SevenNet-0+D3(BJ) (machine-learned potential) gives Ba2CaSe2F2 (space group P-4m2) a formation enthalpy of -2.8 eV per atom.

WC gives the In-Al compound InAl₂ (space group P3̄m1) (-3% equibiaxial strain in (0001)) a frequency of the lowest Γ-point optical mode (negative values denote imaginary frequencies) of 32.46 cm-1.

PET-OMAD-S+D3(BJ) (machine-learned potential) gives C₂₈H₂₀F₄N₆ (space group P2₁/m) (at a pressure of 3 GPa) a V/N of 9 Å3/atom. When C28H20F4N6 (P21/m) at ambient pressure is measured, the volume is 10.20 Å³/atom (100 K, diffraction).

AM05 gives the Mn-Co-Sn compound Mn₃CoSn₄ (space group P4/mmm) a theoretical band gap of 0.0 eV.

DFT-PBEsol gives AgInSe₂ (silver indium selenide) (space group Pm) (Pm-ordered, unlike-pair fraction 67%) a density ρ of 5.790 g cm⁻³ and a mean distance to the closest neighbouring atom of 2.603 Å. Experimentally, AgInSe2 (chalcopyrite, I-42d) has a density of 5.81 g/cm³ (X-ray).

DFT-PBEsol gives gamma-manganese sulfide (space group P6₃mc) (spin spiral, turn angle 90°) a highest spin moment of any atom of 4.209 μ_B and a relative total energy (ferromagnetic start = 0) of -121.8 meV per Mn atom. As measured, MnS (wurtzite, P63mc) has an ordered moment of 5 μB (for Mn).

EAM (force field) gives the Ti-Co compound TiCo₅ (space group F4̄3m) a V/N of 12 Å3/atom.

vdW-DF2 predicts that HfSeBr₂ (space group R3m) has a formation enthalpy of -1.0 eV per atom.

optB88-vdW gives the Ta-Rh compound TaRh (space group P4/mmm) a V/N of 16 Å3/atom.

PET-MAD-S 1.6 (machine-learned potential) gives the Lu-Ni-Ga compound LuNiGa₅ (space group P4/mmm) a V/N of 17 Å3/atom.

GFN1-xTB (tight binding) gives gallium aluminum arsenide (Ga₄AlAs₅) (space group I4̄) (+0.5% equibiaxial strain in (001)) an energy relative to the unstrained structure of 0.287 meV/atom and a mean in-plane stress σ_∥ (positive = tensile) of 0.374 GPa.

rev-vdW-DF2 gives Ta₈SeS₃ (space group I4mm) an optical reflectivity at a wavelength of 589 nm of 50.47 %, a 589 nm refractive index of 2.949, an optical constant k at λ = 589 nm of 2.867, a 193 nm refractive index of 1.872 and an optical constant k at λ = 193 nm of 2.629.

PET-OMat-S (machine-learned potential) predicts that the V-Nb compound V₁₅Nb (space group Cmmm) has a formation enthalpy of 0.0 eV per atom.

PBEsol+SOC gives MnCo2Sn (space group Fm-3m) (+1.5% biaxial strain in the (111) plane) a near-Fermi-level density of states (DOS, window half-width ≈ 0.2 eV) of 0.331 states/eV per atom, a highest spin moment of any atom of 3.158 μ_B and a magnitude of the largest atomic orbital magnetic moment of 0.035 μ_B. Experimentally, unstrained MnCo2Sn (L2_1, Fm-3m) has an ordered moment of 4 μB (for Mn).

vdW-DF2 gives the Ti-Tc-Pt-Al compound TiTcPtAl (space group F4̄3m) a v_L (polycrystal) of 5.633 km s⁻¹, a transverse elastic wave velocity in the polycrystal of 3.145 km s⁻¹ and a Debye temperature (elastic) of 416.6 K.

DFT-r2SCAN gives Na₂AgAsS₄ (space group Pmn2₁) (using the AgCu₂AsS₄ cell parameters) a theoretical smallest direct gap of 1.431 eV.